First-principles data

Ti₅N₂ (510) in #15 by r2SCAN+rVV10 -> work function 4.2 eV
KMnAs in #129 by DFT-r2SCAN -> theoretical least direct gap 1.34 eV
HfTi₂O (100) in #65 by DFT-r2SCAN -> surface energy 2.0 J/m²
Al₂SeO₆ in #58 by DFT-HSE06 -> theoretical band gap 5.1 eV
Cu₁₀Hg₃Zn₂Ge₅S₂₀ (001) in #5 by DFT-r2SCAN -> surface energy 0.5 J/m²
ZrNbC₂ in #166 by DFT-PBEsol -> bulk modulus 279 GPa
Mn₃SnC in #221 by DFT-r2SCAN -> largest atomic moment 3.04 μB, magnetisation 0.00 T, size of the spin polarisation at Fermi level 0.00 %, lead of parallel spins over the best other order -86 meV per magnetic atom; vs experimental value: ordered moment = 2.4 μB (cubic antiperovskite, powder, for Mn, neutron diffraction), saturation moment per atom = 0.234 μB (cubic antiperovskite, powder, 5 K, SQUID magnetization)
AgCuZnSnTe₄ in #82 by r2SCAN+rVV10 -> shear modulus 19 GPa, Young's modulus 50 GPa
BaMg₂O₃ in #71 by G₀W₀@r2SCAN -> theoretical excess of the least direct gap over the band gap by G0W0, before the exciton 0.22 eV
Ta₄GeB (112) in #124 by DFT-r2SCAN -> work function 3.9 eV
AgZr7O16 in P1 by DFT-r2SCAN -> bulk modulus 195 GPa
Cu₂ZnSiSe₂S₂ in #5, substitutional Pd impurity at the Cu site by the study of a defect (r2SCAN, against HSE06's band edges) -> defect's formation energy in mid-gap, under the growth that favours it 1.75 eV